Computed values

Within DFT-PBEsol, Ag2CdS2 (P21/c, No. 14) is found to have an atomic volume of 19.7 Å³ per atom.
ScV2B6 (P63/mmc, No. 194) was studied in DFT-r2SCAN, where its atomic volume equals 8.4 Å³ per atom.
Within PET-OMat-S (machine-learned potential), FeCoSi (P3m1, No. 156) (remark: without LO-TO splitting) is found to have a highest optical phonon frequency at Γ of 342 1/cm.
VTe2 (P63mc) (at 2 GPa) was studied in rev-vdW-DF2, where its calculated VBM–CBM gap equals 0.00 eV.
Within rVV10, C5H3Br2N (Fmm2, No. 42) is found to have a formation enthalpy of -0.07 eV per atom.
C14H14N4O4 (P-1, No. 2) (+3% biaxial strain in (001), no Poisson relaxation) was studied in HSE06+D3(BJ), where its calculated Eg^dir equals 3.170 eV.
Within GW (G0W0 from PBEsol), vacancy-ordered double perovskite Rb2TeCl6 (Fm-3m) is found to have a calculated Eg^dir of 4.355 eV.
Within SCC-DFTB+LJ (tight binding), C24H16S2 (P21/c, No. 14) (remark: doubtful) is found to have a hole effective mass (harmonic mean over directions) of 4.870 m_0.
C7H3F2N (P21/m) (at 3 GPa) was studied in rVV10 (remark: doubtful), where its me* equals 1.99 m_0.
Within r2SCAN+D3(BJ), C3H12AlN (R3m, No. 160) (under 1 GPa) (remark: doubtful: two programs disagree under rVV10) is found to have a me* of 1.63 m_0.
V2RhCo (P4/mmm, No. 123) was studied in DFT (LDA), where its calculated VBM–CBM gap equals 0.00 eV.
PbGe3Te4 (R3m) was studied in DFT-r2SCAN, where its atomic volume equals 31.0 Å³ per atom.
UPtSn (P-62m) was studied in DFT-PBEsol, where its atomic volume equals 21.3 Å³ per atom. When UPtSn (F-43m) is measured, the volume is 24.14 Å³/atom (diffraction).
C32H34N2O2S2 (P-1, No. 2) (under 1.5 GPa) was studied in r2SCAN+D3(BJ), where its atomic volume equals 8.2 Å³ per atom. In experiments on C32H34N2O2S2 (P-1) at ambient pressure, the volume is 9.44 Å³/atom (173 K, diffraction).
Pb4ZnTe5 (C2/m) was studied in MACE-MPA-0 (machine-learned potential) (remark: without LO-TO splitting), where its highest optical phonon frequency at Γ equals 126 1/cm.
Hg3SnSe2Br6 (C2/m, No. 12) was studied in DFT-HSE06, where its density equals 5.638 g/cm³, its nearest-neighbor distance averaged over all atoms equals 2.587 Å, its cell length a equals 13.70 Å, its b lattice parameter equals 7.913 Å, its unit cell dimension c equals 7.380 Å and its β (conventional cell) equals 89.99 °.